Calculated properties

yttrium aluminum silicide (YAlSi) (I4₁md), (110) surface plane, film 7.2 angstroms in thickness by HSEsol -> workfunction 3.93 eV
chromium tantalum carbide (CrTaC₂) (P4/mmm), (110) surface plane, film 6.5 angstroms in thickness by HISS (remark: doubtful) -> workfunction 4.52 eV
LaZnAs2, (100) film, about 8 Å thick (on the ordered crystal's own axes) by r2SCAN meta-GGA -> workfunction 3.85 eV
CaNi₂Ga₂ intermetallic (I4/mmm), (100) surface plane, film 8.1 angstroms in thickness by DFT-LDA -> workfunction 4.05 eV
NbIr₃ intermetallic (Pm3̄m), (311) surface plane, film 4.7 angstroms in thickness by DFT (PBEsol) -> workfunction 4.91 eV
TiMo (Pmmn), (010) surface, 6.7 Å film by DFT (PBEsol) -> workfunction 4.64 eV
Nb6Mo5Mn (Immm), (001) surface, 6.7 Å film by r2SCAN meta-GGA -> workfunction 4.68 eV
Mg₅Cu intermetallic, slab model of the (101̄0) surface, ~9 Å slab cut parallel to the {11-20} planes of the hexagonal parent structure by PBEsol+D3(BJ) -> workfunction 3.53 eV
MoRuNi, (010) film, about 8 Å thick (on the ordered crystal's own axes), with Co for the outermost Ni by r2SCAN meta-GGA (remark: doubtful) -> workfunction 4.76 eV
hafnium rhodium sulfide (Hf₃RhS₆) (R3̄), (112̄0) surface plane, film 6.1 angstroms in thickness by r2SCAN meta-GGA -> workfunction 4.85 eV
zirconium tantalum telluride (Zr₂TaTe₆) (C2/m), ultrathin sheet, 2-layer slab by DFT-LDA -> workfunction 4.84 eV
FePdAl2 (P4/mmm), (110) surface, 4.1 Å film by AM05 -> workfunction 4.26 eV
cerium iron phosphide (CeFe₂P₂) (I4/mmm), (100) surface plane, film 3.8 angstroms in thickness by r2SCAN meta-GGA -> workfunction 4.63 eV
yttrium scandium antimonide (YScSb) (P4/nmm), (100) surface plane, film 8.6 angstroms in thickness by r2SCAN+SOC -> workfunction 3.52 eV
PtPdSi2 (Pmc21), (010) surface, 12.0 Å film by DFT-LDA -> workfunction 4.88 eV
YZrZn2, (110) film, about 7 Å thick (on the ordered crystal's own axes) by vdW-DF3-opt1 -> workfunction 3.80 eV
Ca₂MgPt₂ intermetallic (Immm), (100) surface plane, film 6.4 angstroms in thickness by HSE06 hybrid DFT -> workfunction 3.52 eV
tantalum selenide (TaSe₂) (P6̄m2), ultrathin sheet, thickness 1 layer by rVV10 -> workfunction 5.50 eV; vs observed: TaSe2 (P63/mmc): work function 5.5 eV (film, 4 layers, in-situ ultraviolet photoemission)
CaZn₂GaAl intermetallic (I4̄m2), (100) surface plane, film 6.1 angstroms in thickness by HSE06 hybrid DFT -> workfunction 3.72 eV
LaCu₂ intermetallic, slab model of the (110) surface, thickness: approx. 13 Å by BEEF-vdW -> workfunction 3.36 eV
BaCu₂In intermetallic (P6₃/mmc), (101̄0) surface plane, film 7.8 angstroms in thickness by DFT-LDA -> workfunction 3.18 eV
NbPd₄ intermetallic (I4/m), (100) surface plane, film 12.5 angstroms in thickness by vdW-DF3-opt2 -> workfunction 4.78 eV
Nb₆CN₂ (101̄0) surface (P3̄1m), film 13.8 angstroms in thickness by rev-vdW-DF2 -> workfunction 3.90 eV
Y5Cu4Al (P4/mmm), (101) surface, 10.1 Å film by DFT (PBEsol) -> workfunction 3.51 eV
Sc₄AgIn₂Ga intermetallic (R3̄m), (101̄0) surface plane, film 5.6 angstroms in thickness by optPBE-vdW -> workfunction 3.83 eV
LaO2 (P-1), (100) surface, 8.8 Å film by HSE06 hybrid DFT -> workfunction 5.42 eV
CoPdAu2Sn4 (C2/m), (010) surface, 4.1 Å film by HSE06 hybrid DFT -> workfunction 4.56 eV
Pt₂NiZn intermetallic (I4/mmm), (100) surface plane, film 9.7 angstroms in thickness by HSE06 hybrid DFT (remark: doubtful) -> workfunction 4.67 eV
HfZr₄Zn intermetallic (P4/mmm), (110) surface plane, film 6.6 angstroms in thickness by HSE06 hybrid DFT -> workfunction 3.95 eV
PtNi4Cu4 (I4/mmm), (100) surface, 15.2 Å film by r2SCAN meta-GGA (remark: doubtful) -> workfunction 4.30 eV
CoPd₃ intermetallic (R3̄m), (112̄0) surface plane, film 8.1 angstroms in thickness by GAM -> workfunction 4.48 eV
cobalt selenide (CoSe₂), slab model of the (100) surface, thickness of about 9 Å, with substitution of the outermost Se by S by HSE06 hybrid DFT -> workfunction 5.57 eV